First-principles data

[MS2] CuAsO2 [#156], at 4 GPa: theoretical energy gap = 1.50 eV
[SCAN] InGaSe2, sheet: theoretical energy gap = 1.72 eV
[PBEsol] Li3Mn2La [#191], -1.2% uniaxial strain along [1-100]: theoretical energy gap = 0.00 eV
[PBE] Ti2NBr [#25]: theoretical energy gap = 0.00 eV
[PBEsol] PbSnZnBr6 [#149], at 8 GPa: theoretical energy gap = 0.59 eV
[GFN1-xTB (tight binding)] MoSe2, sheet, +0.5% uniaxial strain in its plane, at right angles to a shortest lattice vector: theoretical energy gap = 1.28 eV
[revTPSS] TiHfO2S2 [#65], at 12 GPa: theoretical energy gap = 0.00 eV
[HSE06] Pb2HfSnO6 [C2/m]: theoretical energy gap = 3.45 eV
[r2SCAN] Mo4Ti4C5 [#8], -1% biaxial strain in the (010) plane: theoretical energy gap = 0.00 eV
[HSE06@PBE] LuRbPI [#160], at 4 GPa: theoretical energy gap = 2.66 eV
[rev-vdW-DF2] WNbS3Se [#156], +1.2% biaxial strain in the (0001) plane: theoretical energy gap = 0.00 eV
[GW (G0W0 from PBE)] SnGe3S4 [Cm] (remark: doubtful: the gap is so narrow that the bands may be crossed or inverted): theoretical energy gap = 0.12 eV [experiment: Ge0.75Sn0.25S (Pnma): band gap 1.4 eV (nanostructure, diffuse reflectance)]
[PBE] ZnHgSeTe [#160], +1.2% biaxial strain in the (0001) plane: theoretical energy gap = 0.00 eV
[HSE06] AlGa2P3 [#44]: theoretical energy gap = 2.31 eV
[HSE06] ScInN2 [P3m1], +3.6% biaxial strain in the (0001) plane: theoretical energy gap = 1.90 eV
[HSE06] Co2NI [#115]: theoretical energy gap = 0.00 eV
[HSE06@PBE] Mo4SSe7 [#6]: theoretical energy gap = 1.15 eV
[HSE06@PBE] W3S5Se, freestanding sheet, +0.75% uniaxial strain along a shortest lattice vector: theoretical energy gap = 2.29 eV
[PBE] Zn2MgO3 [#36], +3% biaxial strain in the (001) plane: theoretical energy gap = 1.37 eV [experiment: Zn2MgO3 (alloy, P63mc): band gap 3.99 eV (film, optical transmission)]
[HSE06] In8P3As5 [#38], Amm2 order with 54% unlike pairs: theoretical energy gap = 0.72 eV
[B3PW91] Ge2Si [#12], -0.5% biaxial strain in the (001) plane: theoretical energy gap = 1.47 eV
[PBEsol] PtZnF6 [#148], -1% uniaxial strain along [11-20]: theoretical energy gap = 2.14 eV
[PBE0@PBE] SnOS [#198]: theoretical energy gap = 1.56 eV
[PBE] Ga4AsSb3 [Fmm2], Amm2 order with 50% unlike pairs: theoretical energy gap = 0.00 eV [experiment: GaAs0.25Sb0.75 (alloy, F-43m): band gap 0.68 eV (polycrystal, 300 K, optical)]
[B3LYP] AuNaTe [#194]: theoretical energy gap = 0.58 eV
[r2SCAN] Sc2SnSe4, freestanding sheet: theoretical energy gap = 0.52 eV
[r2SCAN] Sn2Ni2La [#139]: theoretical energy gap = 0.00 eV
[PBEsol] GaBNP [P-6m2]: theoretical energy gap = 0.67 eV
[r2SCAN] Bi3Sb5 [Cm], Cm order with 42% unlike pairs: theoretical energy gap = 0.00 eV
[HSE06@PBE] Na2SeO [#187], at 10 GPa: theoretical energy gap = 1.17 eV
[LDA] Sn4SeTe3 [C2/m], on the lattice of Ge4SeTe3: theoretical energy gap = 0.00 eV
[PBE0] CsGeI3 (cesium germanium iodide) [#221], on the lattice of CsSnI3: theoretical energy gap = 2.06 eV [experiment: unstrained CsGeI3 (R3m): band gap 1.74 eV (300 K, band-edge photoluminescence peak)]